Calculated properties

[optPBE-vdW] cubic Cs2F6HgNa (space group Fm-3m, cubic), under 4 GPa: mean atomic volume = 17 A^3/atom
[GGA-PBEsol] cubic NiPt (space group Pm-3m, cubic) (remark: without LO-TO splitting): ω_max(Γ) = 219 1/cm
[r²SCAN] B8 aluminum arsenide, uniaxial [0001] strain of +2%, laterally clamped: mean NN distance = 2.642 angstrom, minimum distance from Al to its nearest neighbors = 2.642 angstrom, maximum distance from Al to its first-shell neighbors = 2.642 angstrom
[HSE] trigonal Ga2InP3 (space group P3m1, trigonal), +1.6% equibiaxial strain in (0001): computed minimum direct band gap = 1.739 eV
[r²SCAN] ZnTa2O6 (space group C2/m), on the lattice of CdTa2O6 (remark: without LO-TO splitting): ω_max(Γ) = 845 1/cm
[PET-OMAD-S (machine-learned potential)] Hf2GaC (space group R3m): mean atomic volume = 16 A^3/atom
[LDA] cubic Li7Ni (space group Fm-3m, cubic), in the NiAg7 lattice: density of states N(E) averaged over approximately EF ± 0.2 eV = 0.435 states/eV per atom, largest on-site spin moment = 0.000 μ_B
[PET-OMat-S (machine-learned potential)] rhombohedral In3N7Sc4 (space group R-3m, rhombohedral): bulk elastic modulus = 179 GPa
[r²SCAN] orthorhombic BaLu4O8Pb (space group Amm2, orthorhombic), +1.5% equibiaxial strain in (001): maximum distance from Pb to its first-shell neighbors = 2.393 angstrom, out-of-plane strain ε⊥ for the (001) orientation = -1.237 %
[r²SCAN+D3(BJ)-ATM+SOC] rhombohedral Nb3W4 (space group R3m, rhombohedral): mean atomic volume = 17 A^3/atom
[GGA-PBEsol] tetragonal Al7Pd5 (space group I4mm, tetragonal): bulk elastic modulus = 129 GPa
[GGA-PBEsol] hexagonal zirconium mononitride (space group P-62m, hexagonal): E_form = -1.6 eV per atom; vs experiment: ZrN (Fm-3m): formation enthalpy = -87 kcal/mol (298 K)
[HSE12] orthorhombic PtRhVW (space group Pmmm, orthorhombic): mean atomic volume = 14 A^3/atom
[r²SCAN] monoclinic CdMg4S6Zn (space group C2/m, monoclinic), under 10 GPa: mean atomic volume = 16 A^3/atom
[GGA-PBEsol] cubic ordered FrCl0.25Br0.75 (space group Pm-3m, cubic) (remark: without LO-TO splitting): ω_max(Γ) = 74 1/cm
[mBEEF] hexagonal aluminum (space group P-62m, hexagonal) (remark: doubtful: the k-mesh, or the interpolation on it, may be too coarse): density of states N(E) averaged over approximately EF ± 0.2 eV = 0.397 states/eV per atom
[r²SCAN] orthorhombic ordered GaAs0.8Sb0.2 (space group Imm2, orthorhombic), in the Al5As4Sb lattice: minimum optical phonon frequency ω_min at the Γ point (imaginary modes negative) = 58.01 1/cm
[LDA] hexagonal quicklime (space group P63mc, hexagonal): minimum optical phonon frequency ω_min at the Γ point (imaginary modes negative) = 100.8 1/cm
[r²SCAN] D019 GeMn3: density of states N(E) averaged over approximately EF ± 0.2 eV = 0.725 states/eV per atom, degree of spin polarisation around EF = -26.14 %, largest on-site spin moment = 3.565 μ_B; vs experiment: ordered moment = 2.2 μB (hexagonal, breathing kagome, for Mn, 10 K, polarized neutron diffraction)
[LDA] orthorhombic HfO8Si2Sn (space group Cmmm, orthorhombic): mean atomic volume = 10 A^3/atom
[GW (G0W0 from HSE06)] rhombohedral CdGaSbTe (space group R3m, rhombohedral): computed minimum direct band gap = 0.915 eV
[HSE] Y3RuNi2 (space group P4/mmm), on the lattice of Y3RuAu2: computed band gap = 0.0 eV
[MACE-MPA-0 (machine-learned potential)] trigonal C2MoSi (space group P3m1, trigonal): mean atomic volume = 12 A^3/atom
[LDA] monoclinic AgGaP2Se6 (space group C2, monoclinic): E_form = -0.2 eV per atom